## Li5BiO (F-43m), under 8 GPa pressure
GW (G0W0@PBE) results
theoretical band gap: 1.37 eV

## Au3In2 (P-3m1)
PBE results
theoretical band gap: 0.00 eV

## SrSnS2 (P21/c)
PBE results
theoretical band gap: 1.11 eV

## rock-salt InN (Fm-3m)
r²SCAN+rVV10 results
theoretical band gap: 0.48 eV
observed: InN (phase not stated): band gap 0.7 eV (typical value)

## rutile GeO2 (P42/mnm)
PBE0 results
theoretical band gap: 4.33 eV
observed: band gap 4.6 eV (rutile, single crystal, spectroscopic ellipsometry)

## moncheite (PtTe2), under 4.5 GPa pressure
LDA results
theoretical band gap: 0.00 eV
observed: PtTe2 (1T monolayer, P-3m1): band gap 0.51 eV (monolayer, film, scanning tunneling spectroscopy)

## AuPdIn (P63/mmc), keeping the AuCoIn lattice
PBEsol results
theoretical band gap: 0.00 eV

## AuAg2CuIn12 (Pmm2)
r2SCAN results
theoretical band gap: 0.00 eV

## Ta5WC6 (Cmmm)
RPBE results
theoretical band gap: 0.00 eV

## B2 RuAl, biaxial ε∥ = +1.5%, (001) plane
PBE results
theoretical band gap: 0.00 eV
observed: unstrained RuAl (Pm-3m): band gap 0 eV (metallic, no gap)

## ordered Ge0.5Si0.5O2 (Cmmm)
WC results
theoretical band gap: 3.03 eV

## LaBiAl2O6 (I-42m)
PBEsol+D3(BJ) results
theoretical band gap: 2.49 eV

## ordered In0.5Ga0.5As (R-3m)
PBE+D4 results
theoretical band gap: 0.00 eV
observed: In0.5Ga0.5As (alloy, F-43m): band gap 0.72 eV (polycrystal, 300 K, direct, n = 5e16 to 2.5e18 cm-3, photoconductivity)

## CdSn3O4 (Pmm2), under 3 GPa pressure
PBE+D3(BJ) results
theoretical band gap: 0.00 eV

## ordered Cs0.5K0.5F (P4/mmm), keeping the CsRbF2 lattice
mBJ results
theoretical band gap: 8.41 eV

## NiSe2 (Pa-3)
vdW-DF-cx results
theoretical band gap: 0.00 eV